First-principles data

Q: What does PBE give for Bi2PtCs2 in #63?
A: The ρ is 6.71 g/cc, the energy relative to competing phases is -48 meV per atom and the cohesive energy is 2.78 eV/atom.

Q: What does r2SCAN+U give for Mo5Li4F19 in #15?
A: The ρ is 4.22 g/cc and the energy relative to competing phases is 15 meV per atom.

Q: What does HSE06 give for TlHgSbTe3 in Cmcm?
A: The calculated smallest direct band-gap energy E_g,dir is 0.68 eV.

Q: What does r²SCAN give for AlWTi2 in #225?
A: The atomic volume is 15.9 Å3/atom.

Q: What does r²SCAN give for Cd2Y in #139?
A: The magnetization M is 0.00 Bohr magnetons per atom.

Q: What does r²SCAN give for Co6HfScB4 in #191?
A: The bulk elastic modulus is 239 GPa.

Task: estimate the r²SCAN result for FeC2N4H2 in Pnnm.
Answer: atomic volume 10.7 Å3/atom
In experiments on it, the volume is 10.84 Å³/atom (293 K, diffraction).

Task: estimate the HSE06 result for LiLaTi2O6 in R3.
Answer: calculated smallest direct band-gap energy E_g,dir 5.41 eV

Q: What does r²SCAN give for RhTl2F5 in #123?
A: The calculated smallest direct band-gap energy E_g,dir is 0.72 eV.

Task: estimate the r2SCAN+rVV10 result for ZrLi2TeO6 in #146.
Answer: E_f -2.35 eV/atom

Q: What does r²SCAN give for PtEuGe in #198?
A: The largest site-resolved magnetic moment is 6.82 μB, the magnetisation μ_0M is 1.16 T, the magnitude of the spin polarisation of the Fermi-level density of states is 63 % and the energy of the lowest non-ferromagnetic order relative to the ferromagnetic state is 1 meV per magnetic atom.

Task: estimate the r²SCAN result for Tc2K2F11 in #139.
Answer: atomic volume 18.0 Å3/atom

Q: What does r²SCAN give for RuThSi in #109?
A: The ρ is 9.55 g/cc, the cohesive energy is 6.38 eV/atom and the D(E_F) is 0.631 per eV per atom.

Task: estimate the r²SCAN result for EuBaSi4 in #119.
Answer: ρ 4.77 g/cc, cohesive energy 4.26 eV/atom and D(E_F) 0.368 per eV per atom

Task: estimate the PBE result for ThMn2Si2 in I4/mmm.
Answer: atomic volume 16.5 Å3/atom
As measured, it has a volume of 16.97 Å³/atom (diffraction).

Task: estimate the HSE06 result for MnTe in #216.
Answer: calculated bandgap 2.79 eV
When MnTe (zincblende, F-43m) is measured, the band gap is 3.2 eV (film, s-p bandgap, MBE epilayer, optical reflectance).

Q: What does PBE give for MgDyLaBaSeS4 in #36?
A: The atomic volume is 25.3 Å3/atom.

Task: estimate the r²SCAN result for Cs3LiSi5 in Imm2 (no spin).
Answer: ρ 2.79 g/cc and cohesive energy 3.06 eV/atom

Task: estimate the r2SCAN+rVV10 result for InRbCs2Cl6 in #148.
Answer: magnetization M 0.00 Bohr magnetons per atom

Task: estimate the r2SCAN+U result for Li3MnFe3O8 in R-3m.
Answer: atomic volume 9.7 Å3/atom

Q: What does r²SCAN give for KClO4 in #88?
A: The atomic volume is 14.9 Å3/atom.
As measured, KClO4 (Pnma) has a volume of 14.80 Å³/atom (120 K, diffraction).

Q: What does r2SCAN+U give for V4LiO8 in #119 (remark: the magnetic order is undecided)?
A: The magnetization M is 0.00 Bohr magnetons per atom.

Q: What does r²SCAN give for NbLaBa2O6 in #87?
A: The E_f is -3.29 eV/atom.

Task: estimate the PBE result for Nb2Ta3B6 in #38.
Answer: atomic volume 10.8 Å3/atom

Task: estimate the r²SCAN result for MgIn2Zr2S8 in Imm2.
Answer: magnetization M 0.00 Bohr magnetons per atom

Task: estimate the r2SCAN+D3 result for Gd2CaTe2S2 in #166.
Answer: ρ 5.67 g/cc and energy relative to competing phases -1 meV per atom

Q: What does r2SCANh give for CuPSe in #15?
A: The magnetization M is 0.00 Bohr magnetons per atom.

Task: estimate the r²SCAN result for CaLiC2N in #12 (nonmagnetic calculation).
Answer: ρ 2.28 g/cc and cohesive energy 5.29 eV/atom

Task: estimate the r2SCAN+U result for Al2CoNiO6 in #146.
Answer: ρ 5.02 g/cc

Q: What does HSE06 give for Pb2MgF6 in Aea2?
A: The calculated bandgap is 6.11 eV.

Q: What does r2SCAN+U give for NaMnCrO4 in Imma?
A: The ρ is 4.28 g/cc.

Q: What does r²SCAN give for FeLaSb2 in #129 (remark: the magnetic order is undecided)?
A: The largest site-resolved magnetic moment is 3.10 μB, the magnetisation μ_0M is 0.35 T, the magnitude of the spin polarisation of the Fermi-level density of states is 49 % and the energy of the lowest non-ferromagnetic order relative to the ferromagnetic state is 0.0 meV per magnetic atom.